Calculated properties

Q: What does HSEsol give for Ag₂BaSe₂ in #164 (keeping the BaAg₂S₂ lattice)?
A: The computed lowest direct bandgap is 1.655 eV.

Q: What does GGA-PBE give for NbTaP₂ in #25?
A: The atomic volume is 16.0 A^3/atom.

Q: What does HSE06 hybrid DFT give for BaGeF6 in R-3m?
A: The computed lowest direct bandgap is 7.935 eV.

Q: What does GGA-PBE give for cubic NaTaO3 in Pm-3m (remark: without LO-TO splitting)?
A: The ω_max(Γ) is 566 cm-1.

Task: estimate the PBE+U result for LiCoSnO4 in Imma.
Answer: total magnetic moment per atom 0.00 Bohr magnetons per atom

Q: What does DFT-LDA give for SrHfFe2Ga10 in Pmmm?
A: The ρ_calc is 7.895 g/cm^3, the ⟨dNN⟩ is 2.526 Å, the lattice parameter a is 4.095 Å, the unit cell dimension b is 6.729 Å, the cell parameter along the c axis is 8.204 Å and the average Fe-site bond length (8 nearest neighbors) is 2.411 Å.

Task: estimate the GW (G0W0 from PBE) result for Al₂GaAsSb₂ in #44.
Answer: computed Eg 1.19 eV

Task: estimate the PET-MAD-S 1.6 (machine-learned potential) result for GeSi₅C₆ in #156 (P = 4 GPa).
Answer: atomic volume 10.4 A^3/atom

Q: What does GGA-PBE give for LiBaTeF in #129 ((110) in-plane biaxial strain of -1.6%)?
A: The computed Eg is 2.61 eV.

Q: What does PET-OMat-S (machine-learned potential) give for Hg₂Pb₂S₃Se in #156 (P = 1.5 GPa)?
A: The atomic volume is 31.1 A^3/atom.

Task: estimate the r2SCAN meta-GGA result for MoWTa₂C₄ in #38 ((010) in-plane biaxial strain of -1.5%).
Answer: atomic volume 10.7 A^3/atom

Task: estimate the GGA-PBE result for In₃P₂As in #44 (remark: doubtful: the gap is so narrow that the bands may be crossed or inverted).
Answer: computed Eg 0.07 eV

Task: estimate the MACE-MPA-0 (machine-learned potential) result for 2H-GeC (starting from the wurtzite structure).
Answer: relative total energy (P63mc phase taken as zero) 10.18 meV/atom

Task: estimate the GGA-PBEsol result for AsInP₂ in #8.
Answer: E_form 0.08 eV atom⁻¹

Q: What does DFT-LDA give for Se₂SiO₆ in #14?
A: The E_form is -1.74 eV atom⁻¹.

Q: What does GGA-PBEsol give for AlIn₅P₃As₃ in #156 ([112̄0]–[11̄00] shear strain: +1.8%)?
A: The total energy per atom referenced to zero strain is 0.913 meV/atom and the stress in shear is 0.623 GPa.

Q: What does PBE+D3(BJ) give for MgCd2SnO4 in Amm2 (+1% uniaxial strain along [010])?
A: The atomic volume is 15.0 A^3/atom.

Task: estimate the GGA-PBEsol result for AlPtMo₆ in #200 ((110)-plane biaxial strain: +1.6%, cell clamped out of plane).
Answer: total energy per atom referenced to zero strain 13.71 meV/atom and half-trace of the in-plane stress tensor (compression negative) 9.068 GPa

Task: estimate the PET-OMat-S (machine-learned potential) result for Zr5CN4 in C2/m (-0.8% biaxial strain in the (100) plane).
Answer: atomic volume 12.2 A^3/atom

As measured, GaS (P63/mmc) has a smallest direct gap of 3.05 eV.
Q: What does GW (G0W0 from PBE) give for β-GaS in P63/mmc?
A: The computed lowest direct bandgap is 2.673 eV.

Task: estimate the GGA-PBEsol result for NiS in #225.
Answer: total magnetic moment per atom 0.00 Bohr magnetons per atom

Q: What does HSE06@PBE give for NbNaS₂ in #194?
A: The computed lowest direct bandgap is 1.827 eV.

Task: estimate the GGA-PBEsol result for Al4PAs2Sb in P3m1 (remark: without LO-TO splitting).
Answer: ω_max(Γ) 429 cm-1

Q: What does optB88-vdW give for ZrNbTi2Si4 in Cmmm?
A: The density of states N(E) averaged over approximately EF ± 0.2 eV is 0.577 states/eV per atom.